- CaIrPd (Imma, #74), in the unit cell of CaIrNi: HISS (remark: doubtful: the k-mesh, or the interpolation on it, may be too coarse) average DOS within approximately ±0.2 eV of the Fermi level 0.327 states/eV per atom
- SrCu₂S₂ (I4/mmm, #139): WC electron effective mass 0.27 m_e
- FePt₄Ni₄ (I4/mmm, #139): EAM (force field) (remark: without LO-TO splitting) highest optical phonon frequency at Γ 253 1/cm
- Ge₆Se₅Te (C2/m, #12), at p = 4 GPa: BLYP atomic volume 25 Å³/atom
- Ca2CdH6 (I4/mmm): SevenNet-l3i5 (machine-learned potential) (remark: doubtful: it relaxed to a cell whose proportions differ from the given one's by over 8%) bulk elastic modulus 41 GPa
- Bi3SbSeTe5 (R3m), at 0.5 GPa: HSE06+D3 calculated direct band gap 0.699 eV
- Ga₇AlTeSe₇ (P3m1, #156): PBEsol+D3(BJ) electron effective mass 0.13 m_e
- ZnAs₂Te (R3m, #160), +0.5% equibiaxial strain in (0001): HSE06+D3 calculated direct band gap 1.143 eV, mh* (harmonic average over directions) 0.261 m_e, strain energy Es 0.394 meV per atom, mean in-plane stress (negative in compression) 0.578 GPa
- IrSeBr (Pmmn, #59): HSE06+D3(BJ) (remark: doubtful: it includes the strain energy of another functional's geometry) formation energy -0.5 eV/atom
- Cr₅Ge₃C (P6₃/mcm, #193), uniaxial [0001] strain of -3.6%, laterally clamped: PBEsol+DMFT maximum long-time d-shell magnetic moment in the paramagnetic phase 0.502 μ_B, largest instantaneous d-electron local moment 1.975 μ_B, quasiparticle mass renormalization 1.478
- HfMoNb (P3m1, #156): SCAN+rVV10 average DOS within approximately ±0.2 eV of the Fermi level 0.921 states/eV per atom, Fermi-surface average of vF 4.268 10⁵ m/s, energy relative to the P4/nmm phase 18.03 meV per atom
- RhCu₅ (Cmmm, #65): PET-OMat-S (machine-learned potential) (remark: without LO-TO splitting) highest optical phonon frequency at Γ 245 1/cm
- Sr₄As₂ClBr (P-1, #2): PBEsol atomic volume 31 Å³/atom
- C₃H₅N₃O₄ (Cc, #9): PET-MAD-S 1.6+D3(BJ) (machine-learned potential) lowest optical-branch frequency at the BZ center (negative for an imaginary mode) 58.79 1/cm
- GeH₃F₂NOS (P-1, #2), at p = 0.5 GPa: r2SCAN+D3(BJ) atomic volume 13 Å³/atom
- Pb₂TaO₄ (I4/mmm, #139), in the unit cell of Ba₂TaO₄: r²SCAN mean NN distance 2.162 Å, Pb-site bond length averaged over the 9 nearest neighbours 2.896 Å
- WMo₂S₂Se₄ (Cm, #8), -3.6% equibiaxial strain in (001): HSE06+D3 calculated direct band gap 1.918 eV, strain energy Es 23.07 meV per atom, mean in-plane stress (negative in compression) -5.789 GPa
- Ir₅Mn (Pm, #6), at p = 4 GPa: MACE-MPA-0 (machine-learned potential) atomic volume 14 Å³/atom
- W₂CrMn (Fm-3m, #225): PBEsol bulk elastic modulus 309 GPa
- tantalum diselenide (TaSe₂) (R-3m, #166): rev-vdW-DF2 atomic volume 22 Å³/atom [lab value: TaSe2 (P63/mmc): volume = 21.75 Å³/atom (diffraction)]
- CaBF₅ (Pmn2₁, #31): PBEsol formation energy -3.3 eV/atom
- Cd₂HfTiO₆ (R3, #146), -1.5% [0001] uniaxial strain: PBEsol (remark: doubtful) mh* (harmonic average over directions) 1.359 m_e
- BaPbPCl (R3m, #160): PBEsol C13 14.83 GPa, C33 26.21 GPa, C44 11.77 GPa, Poisson's ratio (Voigt–Reuss–Hill average) 0.267, polycrystalline longitudinal elastic wave velocity vl 2.770 km/s, speed of sound (shear waves, polycrystal) 1.562 km/s
- Ba₂SO (Cc, #9): SevenNet-l3i5 (machine-learned potential) formation energy -2.2 eV/atom
- D022 VPt₃, +2.4% equibiaxial strain in (001): r²SCAN average DOS within approximately ±0.2 eV of the Fermi level 0.855 states/eV per atom, Fermi-surface average of vF 3.467 10⁵ m/s, degree of spin polarisation around EF 51.10 %, largest on-site spin moment 1.382 μ_B [lab value: unstrained VPt3 (phase not stated): ordered moment = 1 μB (for V, 1.7 K, atomically ordered)]
- Ca6AlSnO2 (Fm-3m): r²SCAN atomic volume 22 Å³/atom
- NbW8 (I4/mmm), +1.5% biaxial strain in the (001) plane: GFN1-xTB (tight binding) strain energy Es 9.962 meV per atom, mean in-plane stress (negative in compression) 6.016 GPa
- Rh₈Ge (I4/mmm, #139), (110) biaxial strain, ε∥ = +3%, ε⊥ = 0: r²SCAN average DOS within approximately ±0.2 eV of the Fermi level 1.526 states/eV per atom, mean in-plane stress (negative in compression) 13.70 GPa
- germanium tetrafluoride (GeF₄) (I-43m, #217): MGGAC calculated Eg 7.0 eV
- VRh (Pmma, #51): r2SCAN+SOC atomic volume 13 Å³/atom [lab value: VRh (P4/mmm): volume = 13.58 Å³/atom (diffraction)]
- CrCoF6 (R-3): SCAN+rVV10 (remark: doubtful: it includes the strain energy of another functional's geometry) formation energy -2.6 eV/atom
- PuRh₃ (Pm-3m, #221), +2.4% equibiaxial strain in (111): PBEsol average DOS within approximately ±0.2 eV of the Fermi level 4.252 states/eV per atom, Fermi-surface average of vF 0.965 10⁵ m/s, strain energy Es 15.54 meV per atom, mean in-plane stress (negative in compression) 6.499 GPa